Calculated properties

Q: What does revPBE give for Ge (germanium) (remark: without LO-TO splitting)?
A: The highest phonon wavenumber at q = 0 (without LO–TO splitting) is 270 1/cm.
In the lab, it shows a highest zone-centre phonon of 301 cm⁻¹ (diamond type, Raman scattering).

Q: What does PBE give for Zn$_{5}$C$_{2}$Te in P$\bar{6}$2m, No. 189 (-2% (0001) biaxial strain) (remark: without LO-TO splitting)?
A: The highest phonon wavenumber at q = 0 (without LO–TO splitting) is 747 1/cm.

Task: estimate the PBE result for Sc$_{2}$CO in R3m, No. 160 (remark: without LO-TO splitting).
Answer: highest phonon wavenumber at q = 0 (without LO–TO splitting) 660 1/cm

Task: estimate the MACE-MPA-0 (machine-learned potential) result for CdIn$_{2}$GeO$_{6}$ in P$\bar{6}$m2, No. 187 (remark: without LO-TO splitting).
Answer: highest phonon wavenumber at q = 0 (without LO–TO splitting) 724 1/cm

Q: What does MEAM (force field) give for CoCu in Cm, No. 8 (remark: without LO-TO splitting)?
A: The highest phonon wavenumber at q = 0 (without LO–TO splitting) is 256 1/cm.

Task: estimate the LDA result for MgZn in Pm$\bar{3}$m, No. 221 (at 5 GPa) (remark: without LO-TO splitting).
Answer: highest phonon wavenumber at q = 0 (without LO–TO splitting) 267 1/cm

Task: estimate the MACE-MPA-0 (machine-learned potential) result for AgYO$_{2}$ in R$\bar{3}$m, No. 166 (remark: without LO-TO splitting).
Answer: highest phonon wavenumber at q = 0 (without LO–TO splitting) 440 1/cm

Task: estimate the PBEsol result for orthorhombic chromium monoboride (-1% uniaxial deformation along [010]) (remark: without LO-TO splitting).
Answer: highest phonon wavenumber at q = 0 (without LO–TO splitting) 841 1/cm

Task: estimate the PBE result for SnSiO$_{4}$ in Cmmm, No. 65 (-1% (001) biaxial strain) (remark: without LO-TO splitting).
Answer: highest phonon wavenumber at q = 0 (without LO–TO splitting) 822 1/cm

Task: estimate the LDA result for SrZrN$_{2}$ in R$\bar{3}$m, No. 166 (remark: without LO-TO splitting).
Answer: highest phonon wavenumber at q = 0 (without LO–TO splitting) 599 1/cm

Q: What does PBE give for KNbH$_{3}$ in Pm$\bar{3}$m, No. 221 (-2% (111) biaxial strain) (remark: without LO-TO splitting)?
A: The highest phonon wavenumber at q = 0 (without LO–TO splitting) is 1383 1/cm.

Task: estimate the RPBE+D4 result for GaAs (gallium(III) arsenide) (remark: without LO-TO splitting).
Answer: highest phonon wavenumber at q = 0 (without LO–TO splitting) 273 1/cm
Experiment gives it a highest zone-centre phonon of 269 cm⁻¹ (far-infrared ellipsometry).